Simulation summary

Calculations on AgPbCl3 [Pm, monoclinic] with DFT-PBEsol yield an energy of formation of -0.86 eV/atom.
Calculations on LaPdGe2Si [I4mm, tetragonal] (-2% equibiaxial strain in (100)) with DFT (r2SCAN) yield a density of states within about 0.2 eV of the Fermi level of 0.261 states/eV per atom and a mean in-plane stress, positive in tension of -3.221 GPa.
With TM, we obtain for Hf2RuRh [Fm-3m, cubic] an energy of formation of -0.80 eV/atom.
With PET-MAD-S 1.6 (machine-learned potential), we obtain for Cs3H2F [P-3m1, trigonal] a shear modulus (Hill average) of 8.42 GPa, a Young's modulus (Hill average) of 20.72 GPa, an elastic constant C11 of 23.31 GPa, an elastic constant C12 of 6.01 GPa, an elastic constant C13 of 9.27 GPa and an elastic constant C33 of 19.56 GPa.
Calculations on Cs2Zn2AsP [C2/m] with MACE-MPA-0 (machine-learned potential) yield an energy of formation of -0.42 eV/atom.
Calculations on LaAlSeS [Pm, monoclinic] (+0.8% equibiaxial strain in (001)) with DFT (LDA) yield a volume of 22.7 Å³/atom.
With RPA@r²SCAN, we obtain for AgO [P4_2/mmc, tetragonal] an energy of formation of -0.02 eV/atom. Experiment gives AgO (P21/c) a formation enthalpy of -12 kJ/mol, or -0.063 eV per atom (at 298 K).
With DFT-PBEsol, we obtain for alpha-AgGaO2 [R-3m] (-3% uniaxial strain along [0001], other dimensions held) a theoretical band gap of 0.88 eV. In experiments on unstrained AgGaO2 (3-layer polytype, R-3m), the band gap is 2.5 eV (powder, diffuse reflectance).
Calculations on Fe3Al2Si [P-3m1] with DFT-PBEsol yield a volume of 11.0 Å³/atom.
With DFT (r2SCAN), we obtain for FeNi2Cu [P4/mmm, tetragonal] a density of 8.888 g/cm³, a mean distance to the nearest neighbour of 2.486 Å, a lattice constant a of 2.524 Å, a lattice constant c of 6.941 Å and a mean distance from the Ni site to its 12 nearest neighbours of 2.501 Å.
With hybrid DFT (HSE06), we obtain for epsilon-Ag3Sn (-0.75% uniaxial strain parallel to [010]) a volume of 19.0 Å³/atom. When unstrained Ag3Sn (Pmmn) is measured, the volume is 18.49 Å³/atom (diffraction).
Calculations on Zn4SSeTe2 [Cm] with N12 yield an energy of formation of -0.50 eV/atom.